{"formula": "YPdGa6", "sg": "P4/mmm", "xc": "DFT-r2SCAN", "remark": "doubtful", "DOS within ~0.2 eV of EF [states/eV per atom]": 0.255}
{"formula": "In3GaP2Sb2", "sg": "R3m, No. 160", "case": "biaxially strained by +3.6% in the (0001) plane, cell otherwise fixed", "xc": "rev-vdW-DF2", "DOS within ~0.2 eV of EF [states/eV per atom]": 0.058, "energy difference ΔE with respect to the unstrained lattice [meV per atom]": 25.82, "mean biaxial stress (tension positive) [GPa]": 3.503}
{"formula": "RbLiWO4", "sg": "I-4, No. 82", "xc": "mBJ", "effective mass of electrons [m_0]": 4.52}
{"formula": "YNiSiN", "sg": "P4/nmm", "xc": "DFT-PBEsol", "cell volume per atom [A^3/atom]": 13}
{"formula": "AgCuGa", "sg": "P-6m2, No. 187", "xc": "SevenNet-0 (machine-learned potential)", "remark": "without LO-TO splitting", "highest Γ-point phonon frequency [cm-1]": 169}
{"formula": "Rb2K2HgP2", "sg": "R-3m, No. 166", "xc": "DFT-PBEsol", "bulk modulus [GPa]": 17}
{"formula": "CuAg", "sg": "Fd-3m, No. 227", "case": "at the lattice parameters of PdAg", "xc": "DFT-PBEsol", "electrical resistivity at 300 K [μΩ·cm]": 5}
{"formula": "Y2SiS", "sg": "P4/mmm, No. 123", "xc": "PET-OMAD-S (machine-learned potential)", "second-order elastic constant C44 [GPa]": 35.85, "Poisson's ratio (Voigt–Reuss–Hill average)": 0.249, "aggregate compressional wave velocity VP [km s⁻¹]": 5.646, "vt (polycrystal) [km s⁻¹]": 3.263, "Debye temperature ΘD from the average sound velocity [K]": 383.3}
{"formula": "GaAl3N4", "sg": "P-4m2", "case": "+2% biaxial strain in the (100) plane, other dimensions held", "xc": "evGW0@PBEsol", "calculated Eg [eV]": 4.6, "experimental value": "Al0.75Ga0.25N (alloy, wurtzite, P63mc): band gap = 5.25 eV (film, 300 K, deep-UV photoluminescence)"}
{"formula": "ZrTaVSi6", "sg": "P2, No. 3", "xc": "DFT-r2SCAN", "cell volume per atom [A^3/atom]": 15}
{"formula": "InGaMo2O8", "sg": "P-3m1, No. 164", "xc": "PET-MAD-S 1.6 (machine-learned potential)", "bulk modulus [GPa]": 40}
{"formula": "SrMgGa2", "sg": "Fm-3m", "xc": "DFT-PBEsol", "aggregate compressional wave velocity VP [km s⁻¹]": 3.549, "vt (polycrystal) [km s⁻¹]": 1.672, "Debye temperature ΘD from the average sound velocity [K]": 197.5}
{"formula": "PbZn2HgSe2Te2", "sg": "Cm, No. 8", "xc": "PET-OMat-S (machine-learned potential)", "bulk modulus [GPa]": 24}
{"formula": "NaAlSnTeSe3", "sg": "P1", "xc": "DFT-r2SCAN", "ρ_calc [g cm⁻³]": 4.003, "average nearest-neighbor distance [angstrom]": 2.521, "lattice parameter along the a axis [angstrom]": 6.518, "unit-cell edge length b [angstrom]": 6.716, "c-axis lattice parameter [angstrom]": 6.845, "average distance between Se and its 2 nearest neighbours [angstrom]": 2.472}
{"formula": "K2TiF4Cl2", "sg": "C2/m, No. 12", "xc": "DFT-HSE06", "cell volume per atom [A^3/atom]": 20}
{"formula": "IrWO5", "sg": "Amm2, No. 38", "xc": "optB88-vdW", "calculated Eg [eV]": 0.0}
{"formula": "CsRbHOCl", "sg": "P1, No. 1", "case": "ε_biax = +1.5% in the (001) plane", "xc": "GAM", "lowest zone-center optical phonon frequency (negative if imaginary) [cm-1]": 36.98}
{"formula": "KIrSe2", "sg": "R3m, No. 160", "xc": "revPBE0", "calculated lowest direct band-gap energy E_dir [eV]": 2.839}
{"formula": "VMo", "sg": "Cmmm, No. 65", "xc": "OFR2", "DOS within ~0.2 eV of EF [states/eV per atom]": 0.890, "Fermi velocity averaged over the Fermi surface [10⁵ m/s]": 5.059, "direction-averaged Drude plasma frequency [eV]": 7.313, "⟨ρλ⟩ (orientational average) [10⁻¹⁶ Ω m²]": 5.980}
{"formula": "K4CaSnSe2Te2", "sg": "Pm, No. 6", "xc": "r²SCAN+rVV10+SOC", "harmonic mean of the directional hole effective masses [m_0]": 1.419}
{"formula": "KNaCu2TeSe", "sg": "C2/m, No. 12", "xc": "WC", "remark": "doubtful: it includes the strain energy of another functional's geometry", "mixing energy relative to KNaCu2Te2 and KNaCu2Se2 in the P-3m1 structure [meV per atom]": 8.412}
{"formula": "Ta5Nb3Au2", "sg": "Amm2, No. 38", "xc": "DFT (LDA)", "remark": "doubtful: it includes the strain energy of another functional's geometry", "mixing energy relative to Ta4Au and Nb4Au in the Fmmm structure [meV per atom]": -4.497}
{"formula": "Ge3Si2C", "sg": "I-4m2, No. 119", "case": "at a pressure of 2.5 GPa", "xc": "DFT (LDA)", "cell volume per atom [A^3/atom]": 17}
{"formula": "La2Ni2Zn", "sg": "Immm", "xc": "BEEF-vdW", "DOS within ~0.2 eV of EF [states/eV per atom]": 0.846}
{"formula": "GaSnSe3", "sg": "P-31m, No. 162", "case": "ε_biax = +1.5% in the (0001) plane", "xc": "HSE06+D3(BJ)", "calculated Eg [eV]": 0.4}
{"formula": "Mg3ZrAu4", "sg": "Im-3m", "xc": "DFT-r2SCAN", "cell volume per atom [A^3/atom]": 18}
{"formula": "BaZrN2", "sg": "I-42d", "xc": "DFT-r2SCAN", "remark": "doubtful", "effective mass of electrons [m_0]": 0.88}
{"formula": "HfTe2", "sg": "P63mc", "case": "at 3 GPa", "xc": "r²SCAN+D3(BJ)", "DOS within ~0.2 eV of EF [states/eV per atom]": 0.247}
{"formula": "Cr3Si-type Ti3Hg", "xc": "DFT-PBEsol", "remark": "without LO-TO splitting", "highest Γ-point phonon frequency [cm-1]": 325}
{"formula": "Sc2SiTe", "sg": "R-3m, No. 166", "case": "ε_biax = +1% in the (10-10) plane", "xc": "HSE03+SOC", "calculated Eg [eV]": 0.0}
{"formula": "Zn2AlNO2", "sg": "Cmc2_1, No. 36", "xc": "SevenNet-l3i5 (machine-learned potential)", "remark": "without LO-TO splitting", "highest Γ-point phonon frequency [cm-1]": 765}
{"formula": "Cs2TiSe3", "sg": "Cmcm", "xc": "DFT-HSE06", "cell volume per atom [A^3/atom]": 36}